Ni2ZnP (space group No. 62) was studied in DFT (r2SCAN), where its ρ equals 7.44 g/cc, its ΔE vs. competing phases equals 30 meV atom⁻¹, its cohesion energy equals 3.93 eV per atom and its electronic density of states at the Fermi level N(EF) equals 0.26 per eV per atom.

Li2PrGe2 (space group No. 139) was studied in DFT (r2SCAN), where its ρ equals 4.99 g/cc, its ΔE vs. competing phases equals 8 meV atom⁻¹ and its electronic density of states at the Fermi level N(EF) equals 0.24 per eV per atom.

Within DFT (r2SCAN), LBO (LiB3O5) (space group Pna21) is found to have a ρ of 2.48 g/cc, a ΔE vs. competing phases of -2 meV atom⁻¹ and a cohesion energy of 6.40 eV per atom. Experiment gives it a density of 2.475 g/cm³ (orthorhombic, single crystal).

In4SbP3 (space group Amm2) was studied in r²SCAN+rVV10, where its ρ equals 5.06 g/cc, its ΔE vs. competing phases equals 47 meV atom⁻¹ and its cohesion energy equals 3.27 eV per atom.

Within DFT (r2SCAN), ErZr2Fe9 (space group R-3m) is found to have a ρ of 8.08 g/cc, a ΔE vs. competing phases of -5 meV atom⁻¹ and an electronic density of states at the Fermi level N(EF) of 0.49 per eV per atom.

Within r²SCAN+U+rVV10, double perovskite Sr2NiWO6 (space group No. 87) is found to have a ρ of 7.01 g/cc and a ΔE vs. competing phases of -35 meV atom⁻¹. In the lab, Sr2NiWO6 (tetragonal double perovskite, I4/m) shows a density of 6.97 g/cm³ (powder, nanostructure, 292 K, X-ray density, nanocrystalline, 49 nm crystallites, XRD Rietveld refinement).

Within DFT (r2SCAN), CuSe6Br2 (space group No. 2) is found to have a ρ of 4.67 g/cc, a ΔE vs. competing phases of 14 meV atom⁻¹ and a cohesion energy of 2.55 eV per atom.

Within DFT (r2SCAN), CdZnSi2P4 (space group No. 82) is found to have a ρ of 3.70 g/cc, a ΔE vs. competing phases of 14 meV atom⁻¹ and a cohesion energy of 3.51 eV per atom.

Within DFT (r2SCAN), LaNiAsO (space group No. 129) is found to have a ρ of 6.87 g/cc, a ΔE vs. competing phases of -70 meV atom⁻¹, a cohesion energy of 5.62 eV per atom and an electronic density of states at the Fermi level N(EF) of 0.38 per eV per atom.

Within r²SCAN+rVV10, layered LiMoO2 (space group R-3m) is found to have a ρ of 6.36 g/cc, a ΔE vs. competing phases of 98 meV atom⁻¹, a cohesion energy of 5.38 eV per atom and an electronic density of states at the Fermi level N(EF) of 0.23 per eV per atom.

Within DFT (r2SCAN), AgAlSnS4 (space group No. 95) is found to have a ρ of 4.38 g/cc, a ΔE vs. competing phases of 16 meV atom⁻¹ and a cohesion energy of 3.79 eV per atom.

Within DFT (r2SCAN), RuRh36Sn23 (space group R3) is found to have a ρ of 10.20 g/cc, a ΔE vs. competing phases of 103 meV atom⁻¹, a cohesion energy of 4.92 eV per atom and an electronic density of states at the Fermi level N(EF) of 0.34 per eV per atom.

Within r²SCAN+rVV10, CsInTe (space group No. 63) is found to have a ρ of 5.01 g/cc, a ΔE vs. competing phases of 38 meV atom⁻¹, a cohesion energy of 2.81 eV per atom and an electronic density of states at the Fermi level N(EF) of 0.04 per eV per atom.

PuNi2Ga (space group No. 194) was studied in DFT (r2SCAN), where its ρ equals 10.84 g/cc, its ΔE vs. competing phases equals 35 meV atom⁻¹, its cohesion energy equals 4.25 eV per atom and its electronic density of states at the Fermi level N(EF) equals 0.87 per eV per atom.

Within r²SCAN+rVV10, Ti4VSn2Si (space group No. 140) is found to have a ρ of 6.23 g/cc, a ΔE vs. competing phases of 18 meV atom⁻¹, a cohesion energy of 5.09 eV per atom and an electronic density of states at the Fermi level N(EF) of 0.71 per eV per atom.

Within r²SCAN+rVV10, In2GeSe4 (space group No. 12) is found to have a ρ of 5.89 g/cc, a ΔE vs. competing phases of 64 meV atom⁻¹ and a cohesion energy of 3.38 eV per atom.

Within r²SCAN+U, BiCoO(PO4) (space group No. 14) is found to have a ρ of 6.13 g/cc and a ΔE vs. competing phases of -16 meV atom⁻¹.

NdSmS3 (space group No. 62) was studied in hybrid DFT (HSE06), where its ρ equals 5.59 g/cc and its ΔE vs. competing phases equals -7 meV atom⁻¹.

V3Zn (space group No. 223) was studied in OFR2, where its ρ equals 6.81 g/cc and its electronic density of states at the Fermi level N(EF) equals 1.24 per eV per atom.

Within r²SCAN+rVV10, NdTa2O6F (space group No. 74) is found to have a ρ of 7.27 g/cc and a ΔE vs. competing phases of 77 meV atom⁻¹.

Within r²SCAN+rVV10, Mg8Zn3GeTe12 (space group P1) is found to have a ρ of 4.27 g/cc, a ΔE vs. competing phases of 51 meV atom⁻¹ and a cohesion energy of 3.01 eV per atom.

Within r²SCAN+rVV10, Cu2ZnIn2S5 (space group No. 8) is found to have a ρ of 4.69 g/cc, a ΔE vs. competing phases of 12 meV atom⁻¹ and a cohesion energy of 3.74 eV per atom.

Zr6N (space group No. 162) was studied in r²SCAN+rVV10, where its ρ equals 6.49 g/cc, its ΔE vs. competing phases equals 21 meV atom⁻¹, its cohesion energy equals 6.40 eV per atom and its electronic density of states at the Fermi level N(EF) equals 0.84 per eV per atom.

CdInAsS (space group No. 29) was studied in r²SCAN+rVV10, where its ρ equals 5.23 g/cc, its ΔE vs. competing phases equals 22 meV atom⁻¹ and its cohesion energy equals 3.08 eV per atom.

Within r²SCAN+rVV10, LiCl (space group No. 186) is found to have a ρ of 1.75 g/cc, a ΔE vs. competing phases of 23 meV atom⁻¹ and a cohesion energy of 3.56 eV per atom. In experiments on LiCl (Fm-3m), the cohesive energy is 3.59 eV per atom (with the zero-point energy taken out). In experiments on LiCl (rock-salt, Fm-3m), the density is 2.068 g/cm³ (298 K).

CsSnIO6 (space group No. 149) was studied in r²SCAN+rVV10, where its ρ equals 4.84 g/cc, its ΔE vs. competing phases equals 46 meV atom⁻¹ and its cohesion energy equals 3.73 eV per atom.

CuGa2AsSe2 (space group No. 8) was studied in DFT (r2SCAN), where its ρ equals 5.42 g/cc, its ΔE vs. competing phases equals 24 meV atom⁻¹ and its cohesion energy equals 3.43 eV per atom.

Ta6Nb3Mo (space group P21/m) was studied in DFT (r2SCAN), where its ρ equals 13.65 g/cc, its ΔE vs. competing phases equals 18 meV atom⁻¹, its cohesion energy equals 7.30 eV per atom and its electronic density of states at the Fermi level N(EF) equals 1.15 per eV per atom.

Within r²SCAN+rVV10, Hg8Cd7VTe8S8 (space group No. 1) is found to have a ρ of 6.56 g/cc, a ΔE vs. competing phases of 134 meV atom⁻¹ and a cohesion energy of 2.40 eV per atom.

Within r²SCAN+rVV10, SnSe2 (space group No. 14) is found to have a ρ of 4.60 g/cc, a ΔE vs. competing phases of 86 meV atom⁻¹ and a cohesion energy of 3.31 eV per atom. Experimentally, SnSe2 (P-3m1) has a cohesive energy of 3.03 eV per atom (heats of formation). Experimentally, SnSe2 (trigonal, P-3m1) has a density of 6.01 g/cm³.

LiCuIn2Se4 (space group I-4) was studied in r²SCAN+rVV10, where its ρ equals 5.13 g/cc, its ΔE vs. competing phases equals 5 meV atom⁻¹ and its cohesion energy equals 3.51 eV per atom.

Within DFT (r2SCAN), Sc2SiTe (space group No. 141) is found to have a ρ of 4.39 g/cc, a ΔE vs. competing phases of 102 meV atom⁻¹, a cohesion energy of 4.76 eV per atom and an electronic density of states at the Fermi level N(EF) of 0.15 per eV per atom.